## Cu3PS4 (#31)
HSE06 results
theoretical energy band gap: 2.25 eV

## ordered MoSe0.5S1.5 (#156)
HSE06 results
theoretical energy band gap: 1.30 eV
measured: MoSe0.5S1.5 (alloy, P63/mmc): optical gap 1.79 eV (1 layer, photoluminescence)

## Sr4Ru3O12 (Pmn21)
r2SCAN results
theoretical energy band gap: 0.00 eV

## Zn3V2O8 (zinc vanadium oxide) (#64)
r²SCAN+rVV10 results
theoretical energy band gap: 3.04 eV
measured: band gap 2.96 eV (powder, UV-vis absorption edge with integrating sphere)

## NbO(AsO4) (#129)
HSE06 results
theoretical energy band gap: 5.12 eV

## TiGe2O6 (#15)
DD-r²SCANH with spin-orbit coupling results
theoretical energy band gap: 6.43 eV

## CsSH (#87)
DD-r²SCANH with spin-orbit coupling results
theoretical energy band gap: 5.86 eV

## calcite-type VBO3
HSE06 results
theoretical energy band gap: 2.81 eV

## ZnBeO2 (zinc beryllium oxide) (#33)
DD-RSH-CAM with spin-orbit coupling results
theoretical energy band gap: 6.51 eV

## Sc3VO6 (R-3)
r²SCAN+U results
theoretical energy band gap: 1.39 eV

## BaAg2GeS4 (I-42m)
HSE06 results
theoretical energy band gap: 1.70 eV
measured: band gap 2.12 eV (tetragonal)

## kesterite Cu2MgSnSe4
HSE06 results
theoretical energy band gap: 1.00 eV

## CuBe2GaTe4 (I-42m)
HSE06 results
theoretical energy band gap: 1.61 eV

## LiMn3Br8 (R-3m)
HSE06 results
theoretical energy band gap: 0.00 eV

## Cs2SiS3 (#12)
HSE06 results
theoretical energy band gap: 4.05 eV

## tetragonal NaTaO3
HSE06 results
theoretical energy band gap: 3.81 eV
measured: NaTaO3 (perovskite): band gap 4.0 eV (undoped photocatalyst)